compound, symmetry, case, functional, remark, result, experimental value
Pb₈S₄SeTe₃, "P1̄, No. 2", "neutral Se on the Pb site (site 1 of 4), cell size N_atoms = 32", hybrid DFT (HSE06), -, calculated widest gap in the density of states around E_F 0.830 eV; calculated energy gap between occupied and unoccupied states 0.830 eV, -
Mg₂ZnWO₆, "R3, No. 146", "Ga dopant on a Mg site (site 2 of 2), substituted fraction x = 1/8", AM05+U, "doubtful: the moment doesn't fit the electron count, so bands are partly filled on this k-mesh", calculated widest gap in the density of states around E_F 2.864 eV; calculated energy gap between occupied and unoccupied states 0.000 eV, -
CdZnSSe, "P4̄m2, No. 115", -, HSE12s, -, calculated widest gap in the density of states around E_F 2.195 eV; calculated energy gap between occupied and unoccupied states 2.195 eV, "Cd0.5Zn0.5S0.5Se0.5 (wurtzite, P63mc): band gap 2.43 eV (film, 300 K, optical transmission)"
Cu2HgGeS3Se, Cm, -, hybrid DFT (HSE06), -, calculated widest gap in the density of states around E_F 1.023 eV; calculated energy gap between occupied and unoccupied states 1.023 eV, -
eulytine (bismuth orthosilicate), -, "Se dopant on an O site, substituted fraction x = 1/24", DFT (r2SCAN), -, calculated widest gap in the density of states around E_F 3.651 eV; calculated energy gap between occupied and unoccupied states 3.651 eV, "undoped Bi4Si3O12 (I-43d): optical gap 4.35 eV (single crystal, transmission cut-off wavelength)"
Mg₂CdZn₃S₆, "Cm, No. 8", -, DD-RSH-CAM, -, calculated widest gap in the density of states around E_F 4.086 eV; calculated energy gap between occupied and unoccupied states 4.086 eV, -
MgZnSSe, "Pm, No. 6", "Br dopant on a Se site (site 3 of 4), dopant: Br, 25%", hybrid DFT (HSE06), -, calculated widest gap in the density of states around E_F 2.515 eV; calculated energy gap between occupied and unoccupied states 0.000 eV, -
zinc-blende aluminium nitride, -, "Co dopant on an Al site, dopant: Co, 12.5%", hybrid DFT (HSE06), "doubtful: the run may have ended in a false, metastable or unconverged electronic or spin state", calculated widest gap in the density of states around E_F 1.730 eV; calculated energy gap between occupied and unoccupied states 0.600 eV, "undoped AlN (zinc blende, F-43m): band gap 5.34 eV (indirect)"
Mg2TiSiN4, Pmn21, "As substituting for N (site 1 of 3), 1 in 16", hybrid DFT (HSE06), -, calculated widest gap in the density of states around E_F 2.316 eV; calculated energy gap between occupied and unoccupied states 2.316 eV, -
CdCoC₂O₆, "R3̄, No. 148", "neutral Cd on the Co site, cell size N_atoms = 40", hybrid DFT (HSE06), doubtful, calculated widest gap in the density of states around E_F 4.392 eV, -
GeBi₄STe₆, "P3̄m1, No. 164", -, DFT (LDA), -, calculated widest gap in the density of states around E_F 0.426 eV; calculated energy gap between occupied and unoccupied states 0.426 eV, -
cesium fluoborate (CsBF₄), "Pnma, No. 62", "Rb dopant on a Cs site, substituted fraction x = 1/4", r2SCAN+rVV10, -, calculated widest gap in the density of states around E_F 8.778 eV; calculated energy gap between occupied and unoccupied states 8.778 eV, -
Cs2SrF4, I4/mmm, "K substituting for Cs, 1 in 10", hybrid DFT (HSE06), -, calculated widest gap in the density of states around E_F 7.552 eV; calculated energy gap between occupied and unoccupied states 7.552 eV, -
Fr2PdF4, P4/mmm, "Cu substituting for Pd, 1 in 4", hybrid DFT (HSE06), -, calculated widest gap in the density of states around E_F 4.359 eV; calculated energy gap between occupied and unoccupied states 4.359 eV; total spin moment per cell 1 μ_B; largest single-site spin moment (m_max) 0.794 μ_B, -
Nb₃TeCl₇, -, "neutral Cl vacancy defect (site 3 of 3) in a sheet, cell size N_atoms = 33", hybrid DFT (HSE06), -, calculated widest gap in the density of states around E_F 1.104 eV; calculated energy gap between occupied and unoccupied states 1.104 eV; total spin moment per cell 1 μ_B; largest single-site spin moment (m_max) 0.231 μ_B, -
HfSn₂SiO₈, "Immm, No. 71", "neutral Li at an interstitial site, cell size N_atoms = 24", SCAN, -, calculated widest gap in the density of states around E_F 2.445 eV; calculated energy gap between occupied and unoccupied states 0.000 eV, -